Calculated properties

Calculations on Bi3AlO6 in Cm with DFT (PBE) yield a mean atomic volume of 15.0 Å³/atom.
With PET-OMat-S (machine-learned potential), we obtain for Au2AlPbO4 in P-6m2 (+3% biaxial strain in the (0001) plane) a mean atomic volume of 14.8 Å³/atom.
With SCAN, we obtain for SrPdZnGe2 in I-4m2 (remark: doubtful: it includes the strain energy of another functional's geometry) an E_f of -0.62 eV/atom.
With EAM (force field), we obtain for elemental iron (Fe) in Fm-3m a mean atomic volume of 11.9 Å³/atom. Measurements on Fe (Im-3m) find a volume of 11.70 Å³/atom (8 K, diffraction).
With HSE06@PBE, we obtain for Ga6P5As in P3m1 (+1% biaxial strain in the (0001) plane) a calculated lowest direct bandgap of 1.512 eV.
Calculations on GeSi3O8 in P2/m with r2SCAN meta-GGA yield a mean atomic volume of 8.2 Å³/atom.
With DFT (PBE), we obtain for Ti3Mo3Si5 in Cm a density of states within about 0.4 eV of the Fermi energy of 0.656 states/eV per atom.
Calculations on anhydrous magnesium sulfate (MgSO4) in Cmcm (ε_biax = -0.5% in the (001) plane) with r2SCAN meta-GGA yield a longest center-to-vertex distance in the Mg coordination polyhedron of 2.129 angstrom and a (001) out-of-plane strain of 0.370 %.
With DFT (PBE), we obtain for SnZr5N8 in F-43m an average electron effective mass of 0.50 m0.
Calculations on Fe5B2Si in I4/mcm with AM05 yield a calculated electronic band gap of 0.00 eV. Measurements on it find a band gap of 0 eV (metallic, no gap).
With PET-OMat-S (machine-learned potential), we obtain for Lu2Pd2Sn in P4/mbm a mean atomic volume of 21.1 Å³/atom.
Calculations on SnGe3Se4 in C2/m (-0.5% biaxial strain in the (001) plane) with PET-OMat-S (machine-learned potential) yield a mean atomic volume of 23.9 Å³/atom.
With PET-OMat-S (machine-learned potential), we obtain for akimotoite (MgSiO3) in R-3 a mean atomic volume of 9.1 Å³/atom. Experiment gives it a volume of 8.75 Å³/atom (diffraction).
With DFT (PBEsol), we obtain for elemental selenium (Se) in P3_121 a calculated electronic band gap of 0.37 eV. Experimentally, Se (P3121) has a band gap of 1.8 eV (hexagonal selenium, quoted experimental value).
Calculations on TaCrN2 in Pmm2 with r2SCAN meta-GGA yield a density of states within about 0.2 eV of the Fermi energy of 0.493 states/eV per atom, a ⟨vF⟩ of 1.639 10⁵ m/s, a spin polarization near EF of 87.17 % and a highest spin magnetic moment among all atomic sites of 1.393 μB.
With PBE+U, we obtain for CdS in P63mc an average electron effective mass of 0.13 m0. In the lab, CdS (phase not stated) shows an electron mass of 0.2 m_e (isotropic).
With MACE-MPA-0 (machine-learned potential), we obtain for IrPt2Ni2Si4 in P3m1 an E_f of -0.33 eV/atom.
With PET-OMat-S+D3(BJ) (machine-learned potential), we obtain for Mo4Se7Te in Cm (-1% uniaxial strain along [001]) a mean atomic volume of 20.3 Å³/atom.
With DFT-LDA, we obtain for rutile titanium(IV) oxide a wavenumber of the lowest-lying optical phonon at the Brillouin zone centre (negative if imaginary) of 110.4 cm-1, a mean electronic dielectric constant ε∞ of 8.026 and a n_avg (long-wavelength limit, mean over directions) of 2.833. Experimentally, it has an electronic permittivity of 7.33 (rutile, low temperature) and a refractive index of 2.7 (rutile, in air).
With DFT (PBE), we obtain for W2Mo5N7 in P-6m2 (ε_biax = -1.5% in the (0001) plane) a density of states within about 0.4 eV of the Fermi energy of 0.549 states/eV per atom, an energy relative to the unstrained structure of 9.624 meV/atom and an average in-plane stress (σxx + σyy)/2 (tensile > 0) of -9.992 GPa.
Calculations on Al7PAs6 in R3m (uniaxially strained by +1.2% along [0001]) with DFT (PBE) yield a mean atomic volume of 23.3 Å³/atom.
Calculations on InSc3O6 in R3 (+2% (0001) biaxial strain, out-of-plane dimension fixed) with DFT (PBE) yield an average nearest-neighbor distance of 2.120 angstrom, a shortest bond length from Sc to its first coordination sphere of 2.111 angstrom and a longest center-to-vertex distance in the Sc coordination polyhedron of 2.250 angstrom.
With HSE06@PBE, we obtain for LiGaO2 in P4/mmm (+1.6% uniaxial strain along [001], other dimensions held) a calculated lowest direct bandgap of 2.951 eV. In the lab, unstrained LiGaO2 (Pna21) shows a band gap of 5.2 eV.
With SevenNet-0 (machine-learned potential), we obtain for gallium orthoniobate (GaNbO4) in Pmc2_1 a mean atomic volume of 17.2 Å³/atom. When GaNbO4 (C2) is measured, the volume is 12.59 Å³/atom (diffraction).